crystal & space group & experimental value & method & atomic volume [Å³ per atom] \\
\hline
calcium silver bromide (CaAg$_4$Br$_8$) & R$\bar{3}$m, No. 166 & - & r2SCAN+rVV10 & 27.8 \\
cobalt pyroarsenate & P$\bar{1}$, No. 2 & volume 11.81 Å³/atom (295 K, diffraction) & r2SCAN+U & 11.8 \\
lanthanum yttrium antimonide (LaY$_2$Sb) & Cmcm, No. 63 & - & r2SCAN+rVV10 & 31.6 \\
intermetallic Mo$_3$Cr$_5$ & Cmmm, No. 65 & - & r²SCAN & 13.6 \\
rubidium sodium magnesium fluoride (Rb$_2$NaMgF$_6$) & Fm$\bar{3}$m, No. 225 & - & r²SCAN & 15.1 \\
RbK2Pb2F7 & C2/m & - & r²SCAN & 21.0 \\
intermetallic MgCoIrSn & F$\bar{4}$3m, No. 216 & - & r²SCAN & 15.3 \\
KTl2AsCl6 & R-3 & - & r2SCAN+rVV10 & 29.4 \\
C6H24I2N4O2 & P21/c & - & r2SCAN+rVV10 & 9.4 \\
intermetallic Pd$_5$Ag$_4$Zn & P4/mmm, No. 123 & - & r²SCAN & 15.6 \\
intermetallic Sc$_3$ZrPt$_4$ & I4/mmm, No. 139 & - & r²SCAN & 18.0 \\
barium rhodium phosphide (Ba$_6$RhP) & R$\bar{3}$, No. 148 & - & r²SCAN & 50.3 \\
calcium manganese silicide (CaMn$_2$Si$_2$) & I4/mmm, No. 139 & - & r²SCAN & 17.6 \\
intermetallic TaCr & P6$_3$/mmc, No. 194 & - & r²SCAN & 15.1 \\
intermetallic Ti$_6$Ir$_5$Cu & Immm, No. 71 & - & r²SCAN & 14.8 \\
rubidium potassium uranium fluoride (RbKUF$_6$) & P$\bar{3}$1c, No. 163 & - & r2SCAN+U & 22.0 \\
lithium silver platinum fluoride (LiAgPtF$_6$) & P$\bar{3}$1c, No. 163 & - & r²SCAN & 13.7 \\
intermetallic La$_5$Sn & Cmmm, No. 65 & - & r²SCAN & 34.1 \\
Ge$_3$Hf$_2$N$_3$Ti$_4$ & C2/c, No. 15 & - & r²SCAN & 13.5 \\
MoPt6Au & P4/mmm & - & r²SCAN & 15.5 \\
intermetallic Ti$_4$Ni$_2$Pd$_3$ & C2/m, No. 12 & - & r²SCAN & 14.4 \\
rubidium yttrium indium sulfide (RbY$_2$InS$_4$) & P$\bar{6}$m2, No. 187 & - & r2SCAN+rVV10 & 26.1 \\
C$_{14}$H$_{20}$N$_2$NaO$_2$P & Cc, No. 9 & - & r2SCAN+rVV10 & 9.5 \\
bismuth zinc chromium oxide (Bi$_2$ZnCrO$_6$) & Cm, No. 8 & - & r2SCAN+U & 12.8 \\